{"compound": "PbSiGe2", "space_group": "P3m1", "system": "-0.75% uniaxial strain along [0001]", "method": "GGA-PBE", "electronic density of states near the Fermi level (within about 0.2 eV) [states/eV per atom]": 0.145, "strain energy [meV atom⁻¹]": 0.514, "uniaxial stress σ (positive in tension) [GPa]": -0.707}
{"compound": "orthorhombic Ag5CuGaSn", "space_group": "Pmm2", "method": "revPBE+D3(BJ)", "cell volume per atom [Å³ per atom]": 17}
{"compound": "orthorhombic HfSi6Ti5", "space_group": "Pmmm", "system": "at 10 GPa", "method": "PET-MAD-S 1.6 (machine-learned potential)", "cell volume per atom [Å³ per atom]": 14}
{"compound": "hexagonal NbSe4W", "space_group": "P-6m2", "method": "PBE+D3(BJ)", "formation enthalpy [eV atom⁻¹]": -0.7}
{"compound": "cubic AgCrF6Rb2", "space_group": "Fm-3m", "system": "-3% uniaxial strain along [110]", "method": "GGA-PBE", "crystallographic density Dx [g/cm^3]": 4.428, "average nearest-neighbour interatomic distance [Å]": 2.202, "minimum first-shell coordination distance d_min of F [Å]": 1.938, "longest F bond length in the first coordination shell [Å]": 1.942, "⟨ε⊥⟩ [%]": 1.121}
{"compound": "tetragonal CHf3N3Ti", "space_group": "P4mm", "system": "-2% biaxial strain in the (110) plane", "method": "r²SCAN", "electronic density of states near the Fermi level (within about 0.2 eV) [states/eV per atom]": 0.295, "strain energy [meV atom⁻¹]": 19.81, "half-trace of the in-plane stress tensor (compression negative) [GPa]": -14.52}
{"compound": "BaCl2", "space_group": "P-62m", "system": "-1.5% uniaxial strain along [11-20]", "method": "GGA-PBEsol", "CBM effective mass [m0]": 0.59}
{"compound": "HfSSe5Sn2", "system": "2D slab, -1.5% biaxial strain in its plane", "method": "LDA", "IP [eV]": 5.8}
{"compound": "tetragonal NbO6Pb2Sn", "space_group": "P4/mmm", "system": "at 2.5 GPa", "method": "GGA-PBE", "lattice constant a [Å]": 4.108, "cell parameter along the c axis [Å]": 8.209, "crystallographic density Dx [g/cm^3]": 8.654, "average nearest-neighbour interatomic distance [Å]": 2.196, "average of the 6 shortest interatomic distances from the Nb site [Å]": 2.028}
{"compound": "trigonal BO4Sb", "space_group": "P3121", "method": "PBE+D3(BJ)", "theoretical band gap [eV]": 2.5}
{"compound": "hexagonal Ni3P", "space_group": "P63/mmc", "measured": "Ni3P (I-4): formation enthalpy -220 kJ/mol", "method": "SevenNet-l3i5 (machine-learned potential)", "formation enthalpy [eV atom⁻¹]": -0.3}
{"compound": "SiGe5N8", "space_group": "I-4", "system": "+0.75% biaxial strain in the (001) plane", "method": "LAK", "remark": "doubtful", "reciprocal of the direction-averaged inverse hole effective mass [m0]": 1.528}
{"compound": "rhombohedral B6TiW2", "space_group": "R-3m", "system": "on the lattice of TiMn2B6", "method": "GGA-PBE", "electronic density of states near the Fermi level (within about 0.2 eV) [states/eV per atom]": 0.390}
{"compound": "gamma-AlTi", "space_group": "P4/mmm", "system": "-2% uniaxial strain along [100]", "method": "GGA-PBE", "electronic density of states near the Fermi level (within about 0.2 eV) [states/eV per atom]": 0.902, "Fermi-surface average of vF [10⁵ m/s]": 3.723, "strain energy [meV atom⁻¹]": 3.637, "uniaxial stress σ (positive in tension) [GPa]": -3.478}
{"compound": "Sr2HfTiO6", "space_group": "Amm2", "system": "+0.75% biaxial strain in the (001) plane", "method": "GGA-PBE", "remark": "doubtful", "reciprocal of the direction-averaged inverse hole effective mass [m0]": 1.358}
{"compound": "TiTaWN3", "space_group": "Pm", "system": "at 1.5 GPa", "method": "GGA-PBEsol", "electronic density of states near the Fermi level (within about 0.4 eV) [states/eV per atom]": 0.209}
{"compound": "rhombohedral Bi2S3", "space_group": "R-3", "measured": "Bi2S3 (Pnma): volume 25.11 Å³/atom (diffraction)", "method": "LDA", "cell volume per atom [Å³ per atom]": 28}
{"compound": "Fe3Cu4In", "space_group": "Pmmm", "system": "on the lattice of Fe3Rh4In", "method": "LDA", "D(EF) [states/eV per atom]": 1.011, "spin polarization near the Fermi level [%]": -67.51, "largest atomic spin magnetic moment [μB]": 2.680}
{"compound": "orthorhombic MgO4Zn3", "space_group": "Amm2", "system": "-0.8% uniaxial strain along [010]", "measured": "MgO4Zn3 (alloy, P63mc): band gap 3.83 eV (film, optical absorption)", "method": "HSE06@PBE", "theoretical smallest direct gap [eV]": 2.978}
{"compound": "NaTaN2", "space_group": "R-3m", "method": "GGA-PBEsol", "lowest zone-centre optic mode frequency (negative when imaginary) [1/cm]": 62.62, "mean high-frequency relative permittivity": 8.992, "n∞ (orientational average)": 2.999}
{"compound": "TbFe3NiC", "space_group": "P6/mmm", "method": "GGA-PBE", "formation enthalpy [eV atom⁻¹]": -0.1}
{"compound": "tetragonal AlNTa", "space_group": "P4/nmm", "method": "PET-MAD-S 1.6 (machine-learned potential)", "remark": "without LO-TO splitting", "ω_max(Γ) [1/cm]": 639}
{"compound": "monoclinic Ge9SiSn2", "space_group": "Cm", "system": "+1.5% uniaxial strain along [001], other dimensions held", "method": "GFN1-xTB (tight binding)", "strain energy [meV atom⁻¹]": 1.973, "uniaxial stress σ (positive in tension) [GPa]": 1.644}
{"compound": "rocksalt ClNa", "system": "at 2 GPa", "measured": "ClNa (rock salt, Fm-3m) at ambient pressure: density 2.18 g/cm³ (298 K, approximate); ClNa (rock-salt, Fm-3m) at ambient pressure: a = 5.58 Å (extrapolated to 0 K)", "method": "r²SCAN", "lattice constant a [Å]": 5.470, "crystallographic density Dx [g/cm^3]": 2.371, "average nearest-neighbour interatomic distance [Å]": 2.735, "minimum first-shell coordination distance d_min of Na [Å]": 2.735, "longest Na bond length in the first coordination shell [Å]": 2.735, "relative volume change [%]": -6.085}
{"compound": "willemite-II Si3N4", "space_group": "I-43d", "measured": "Si3N4 (Fd-3m): band gap 4.85 eV (powder, soft X-ray emission and absorption)", "method": "GGA-PBEsol", "theoretical smallest direct gap [eV]": 4.103}
{"compound": "tetragonal FeNi", "space_group": "P4/nmm", "system": "+1% biaxial strain in the (110) plane", "measured": "unstrained Fe0.5Ni0.5 (alloy, Fm-3m): ordered moment 2.54 μB (single crystal, for Fe, 300 K, disordered, neutron scattering)", "method": "r²SCAN", "electronic density of states near the Fermi level (within about 0.2 eV) [states/eV per atom]": 0.844, "Fermi-surface average of vF [10⁵ m/s]": 3.464, "spin polarization near the Fermi level [%]": -65.51, "largest atomic spin magnetic moment [μB]": 2.843}
{"compound": "orthorhombic GeO4Si", "space_group": "Cmmm", "system": "+2.4% biaxial strain in the (001) plane", "method": "HSE06@PBE", "theoretical band gap [eV]": 4.7}
{"compound": "cubic AgAlLi2", "space_group": "Fm-3m", "method": "LDA", "electronic density of states near the Fermi level (within about 0.2 eV) [states/eV per atom]": 0.289, "Fermi-surface average of vF [10⁵ m/s]": 10.65, "GH [GPa]": 25.60, "modulus of elasticity (Hill average) [GPa]": 66.66, "elastic stiffness constant C11 [GPa]": 63.95, "elastic stiffness constant C12 [GPa]": 52.14}
{"compound": "trigonal C2MoSi", "space_group": "P3m1", "system": "+2% biaxial strain in the (10-10) plane", "method": "GGA-PBEsol", "lowest zone-centre optic mode frequency (negative when imaginary) [1/cm]": 154.7}
{"compound": "hexagonal CNNbTi", "space_group": "P-6m2", "method": "r²SCAN", "electronic density of states near the Fermi level (within about 0.2 eV) [states/eV per atom]": 0.446, "Fermi-surface average of vF [10⁵ m/s]": 5.300}
{"compound": "monoclinic Li5O5Ta", "space_group": "C2/m", "system": "+1.6% uniaxial strain along [100], other dimensions held", "method": "optB88-vdW", "remark": "doubtful", "reciprocal of the direction-averaged inverse hole effective mass [m0]": 1.911}
{"compound": "2H-Se2W", "space_group": "P63/mmc", "measured": "smallest direct gap 1.69 eV (as the energy of the A exciton, extrapolated to 0 K, by reflectance contrast spectroscopy, on a flake 20 nm thick)", "method": "GW (G₀W₀@PBE)", "remark": "doubtful", "theoretical smallest direct gap [eV]": 2.036}